DFT results

[RPBE] VAgCs2S4 (Fddd): a-axis length = 5.984 Å, cell parameter along the b axis = 14.902 Å, unit-cell parameter c = 25.939 Å; vs measured: a = 5.846, b = 13.943, c = 24.241 Å (on the paper's own axes)
[optB86b-vdW] Mn2BaP2 (I4/mmm): V/N = 18.1 Å3/atom; vs measured: volume 21.29 Å³/atom (diffraction)